MnPTe3 (space group R-3, #148)
functional: r²SCAN+rVV10
net spin moment: 0.60 Bohr magnetons per atom

vanadium dioxide(R)
functional: SevenNet-0 (machine-learned potential)
volume: 10.4 Å3/atom
measured: volume = 9.77 Å³/atom (diffraction)

Sc2InN3 (space group P-3m1, #164), -1% strain applied along the [0001] axis
functional: GW (G0W0@PBE)
theoretical energy band gap: 2.08 eV

BaPbHf2O6 (space group Pmm2, #25)
functional: PBEsol
remark: doubtful
average nearest-neighbor distance: 2.180 Å
b: 8.266 Å
mean distance d_avg of the 6 nearest atoms from the Hf site: 2.075 Å

Fe (iron) (space group Fm-3m, #225)
functional: SCAN
second-order elastic constant C44: 318.0 GPa
isotropic Poisson ratio (VRH): 0.251
isotropic aggregate V_P: 8.189 km/s
transverse wave speed c_T in a polycrystalline solid: 4.723 km/s
θ_D from the mean sound velocity: 728.7 K
measured: Fe (Im-3m): longitudinal speed of sound = 5.96 km/s (bulk (plate) velocity); Fe (cubic): transverse speed of sound = 3.23 km/s (0 K); Fe (phase not stated): Debye temperature = 453 K (calorimetric, average over temperature range); Fe (α, bcc, Im-3m): Poisson's ratio = 0.29

SrSi2 (strontium disilicide) (space group P4132, #213), (111)-plane biaxial strain: -1.5%
functional: r2SCAN
elastic strain energy: 5.129 meV atom⁻¹
⟨σ_∥⟩ (tension positive): -2.360 GPa

α-cristobalite GeO2 (space group P41212), +2.4% biaxial strain in the (001) plane, other dimensions held
functional: HSE06@PBE
theoretical smallest direct gap: 5.272 eV
measured: unstrained GeO2 (rutile, P42/mnm): band gap = 4.68 eV (10 K, optical absorption)

TaW3S8 (space group Imm2, #44), keeping the TaW3Se8 lattice
functional: rev-vdW-DF2
remark: doubtful
near-Fermi-level density of states (DOS, window half-width ≈ 0.4 eV): 0.214 states/eV per atom

Sr2NiF6 (space group Cmce, #64)
functional: PBE+U
volume: 15.4 Å3/atom

Co2Pt2SiGe (space group P3m1)
functional: PET-OMat-S (machine-learned potential)
lowest optical-branch frequency at the BZ center (negative for an imaginary mode): 91.62 cm^-1

Be3Zn3SSe5 (space group P3m1)
functional: PET-OMAD-S (machine-learned potential)
Hill shear modulus: 37.57 GPa
Hill Young's modulus E_H: 95.82 GPa
second-order elastic constant C11: 120.8 GPa
second-order elastic constant C12: 48.24 GPa
second-order elastic constant C13: 37.29 GPa
second-order elastic constant C33: 153.4 GPa

RbMgLaMoO6 (space group F-43m, #216)
functional: LDA
remark: doubtful
harmonic mean of the directional hole effective masses: 1.599 m0

beta-Ge3N4 (space group P63/m), +2.4% uniaxial strain along [0001], other dimensions held
functional: PBE
harmonic mean of the directional hole effective masses: 1.504 m0
elastic strain energy: 8.154 meV atom⁻¹
uniaxial tensile stress (negative in compression): 8.573 GPa

antifluorite lithium telluride
functional: PBE0
theoretical energy band gap: 4.09 eV

Cr21Fe2C6 (space group Fm-3m, #225)
functional: PBE
net spin moment: 0.00 Bohr magnetons per atom

GaAl2N2Sb (space group P21, #4)
functional: WC
remark: doubtful: it includes the strain energy of another functional's geometry
E_f: -0.64 eV/atom

PbGe5C6 (space group P3m1)
functional: GFN1-xTB (tight binding)
remark: without LO-TO splitting
highest phonon wavenumber at q = 0 (without LO–TO splitting): 768 cm^-1

ordered W0.5Mo0.5O3 (space group Pmm2, #25), +1.5% strain applied along the [100] axis
functional: PBE
a-axis lattice constant: 3.836 Å
b: 7.497 Å
lattice constant c: 4.038 Å
mass density: 5.374 g/cm³
average nearest-neighbor distance: 1.821 Å
minimum first-shell distance around W: 1.749 Å

Pb2ZrTiO6 (PZT 50/50) (space group Fm-3m, #225)
functional: TPSS
volume: 13.4 Å3/atom

MgSn2O3 (space group Cmc21)
functional: HSE06@PBE
theoretical energy band gap: 1.79 eV

In2O (indium(I) oxide) (space group Pn-3m, #224), keeping the Hg2O lattice
functional: PBEsol
average nearest-neighbor distance: 2.229 Å
mean distance d_avg of the 2 nearest atoms from the In site: 2.229 Å

HfO2 (space group P42/nmc)
functional: PBE0@PBE
theoretical energy band gap: 7.24 eV
measured: HfO2 (phase not stated): band gap = 6.0 eV (gate oxide)

orthorhombic distrontium silicide, (010)-plane biaxial strain: +0.75%
functional: PBE
a-axis lattice constant: 8.191 Å
b: 5.123 Å
lattice constant c: 9.682 Å
mass density: 3.324 g/cm³
average nearest-neighbor distance: 3.230 Å
minimum first-shell distance around Si: 3.202 Å
measured: Sr2Si (Pnma): a = 8.11, b = 5.15, c = 9.54 Å (diffraction, on the paper's own axes)

WMo3S6Se2 (space group Pm, #6), +0.5% strain applied along the [010] axis
functional: GFN1-xTB (tight binding)
remark: doubtful: it relaxed to a cell whose proportions differ from the given one's by over 8%
volume: 18.1 Å3/atom

Sn3STe2 (space group P-3m1), P-3m1 order with 17% unlike pairs
functional: r2SCAN
remark: doubtful: it includes the strain energy of another functional's geometry
E_f: -0.29 eV/atom

Y2Sc3N5 (space group R-3m, #166), (0001)-plane biaxial strain: -0.5%
functional: LDA
relative change in the (0001) interplanar spacing: 0.254 %

cubic NaWO3
functional: PBEsol
remark: doubtful
near-Fermi-level density of states (DOS, window half-width ≈ 0.2 eV): 0.185 states/eV per atom

rhombohedral barium titanium oxide
functional: HSE06
theoretical smallest direct gap: 4.164 eV
measured: BaTiO3 (tetragonal, P4mm): smallest direct gap = 3.13 eV (single crystal, 298 K, from k^2 extrapolation, optical absorption edge)

AgCo (space group R-3m, #166)
functional: PBEsol
mass density: 10.08 g/cm³
average nearest-neighbor distance: 2.669 Å
a-axis lattice constant: 2.669 Å
mean distance d_avg of the 12 nearest atoms from the Co site: 2.689 Å

Mn2NiAuSb2 (space group R3m, #160), at p = 8 GPa
functional: PBEsol
a-axis lattice constant: 4.183 Å
lattice constant c: 20.94 Å
mass density: 9.563 g/cm³
average nearest-neighbor distance: 2.494 Å
minimum first-shell distance around Mn: 2.419 Å
longest center-to-vertex distance in the Mn coordination polyhedron: 2.915 Å

LaYAl2O6 (space group P4/mmm, #123)
functional: PBE
remark: doubtful
harmonic mean of the directional hole effective masses: 0.868 m0

Mo6PtAl (space group P-4m2, #115), +3% strain applied along the [100] axis
functional: EAM (force field)
elastic strain energy: 14.48 meV atom⁻¹
uniaxial tensile stress (negative in compression): 9.484 GPa